Simulation summary

According to WC, a nanosheet of SnGeSSe has an ionization potential of 4.66 eV.
At the PBEsol level, CuPt-ordered Ga2PAs (-1% biaxial strain in the (0001) plane) shows a strain normal to the (0001) plane of 0.465 %.
According to PBEsol, AlIn3Sb4 in #156 (remark: doubtful) has a shear modulus (Hill average) of 19.35 GPa, a Young's modulus (Hill average) of 50.23 GPa, an elastic constant C11 of 70.81 GPa, an elastic constant C12 of 34.56 GPa, an elastic constant C13 of 20.25 GPa and an elastic constant C33 of 81.54 GPa.
At the Tersoff (force field) level, SiO2 in C2 (+2% biaxial strain in the (001) plane) shows an energy relative to the unstrained cell of 5.108 meV/atom and a mean in-plane stress, positive in tension of 2.199 GPa.
At the PBE level, CaGa4O7 in C2/c (+2% biaxial strain in the (001) plane) shows a computed smallest direct gap of 2.397 eV.
According to MACE-MPA-0 (machine-learned potential), Cd4S3Te in #156 has an elastic constant C44 of 12.15 GPa, a Poisson's ratio (Hill average) of 0.359, a longitudinal speed of sound in a polycrystal of 3.564 km/s, a transverse speed of sound in a polycrystal of 1.672 km/s and an elastic Debye temperature of 182.9 K.
According to PBE, a nanosheet of ZrHfS4 (+1.5% biaxial strain in its plane) has an electron affinity of 5.17 eV.
At the LDA level, HfNiF6 in #225 shows a magnetic moment of 0.25 μB/atom.
According to SevenNet-0 (machine-learned potential), VTaTi2Si4 in #25 (+1.5% biaxial strain in the (001) plane) (remark: doubtful: it relaxed to a cell whose proportions differ from the given one's by over 8%) has a volume of 15.3 Å³/atom.
According to PBE+D3(BJ)-ATM, NbAg3Se4 in #215 has an electron effective mass of 1.23 m_e.
According to HSE06, a sheet of ZrSnS4 has a computed band gap of 1.17 eV.
At the PBE level, skutterudite Ru4LaAs12 shows a shear modulus (Hill average) of 72.76 GPa, a Young's modulus (Hill average) of 182.3 GPa, an elastic constant C11 of 232.6 GPa, an elastic constant C12 of 68.14 GPa, an elastic constant C44 of 67.06 GPa and a Poisson's ratio (Hill average) of 0.253.
At the PBE level, Y2La4O9 in #12 (+2% biaxial strain in the (001) plane) shows a volume of 15.9 Å³/atom.
According to HSE06@PBE, h-boron nitride (+3.6% shear strain between [1-100] and [11-20]) has a computed smallest direct gap of 4.843 eV. Measurements on BN (hexagonal layered, P63/mmc) find a smallest direct gap of 6.36 eV (film, 300 K, photocurrent excitation spectroscopy).
According to MACE-MPA-0 (machine-learned potential), Sn2Co3Mn3 in #115 (-0.8% biaxial strain in the (001) plane) has an energy relative to the unstrained cell of 0.992 meV/atom and a mean in-plane stress, positive in tension of -1.442 GPa.
According to EAM (force field), hexagonal NiMg2 (+1% biaxial strain in the (11-20) plane, other dimensions held) (remark: doubtful: it relaxed to a cell whose proportions differ from the given one's by over 8%) has an energy relative to the unstrained cell of 1.509 meV/atom and a mean in-plane stress, positive in tension of 1.207 GPa.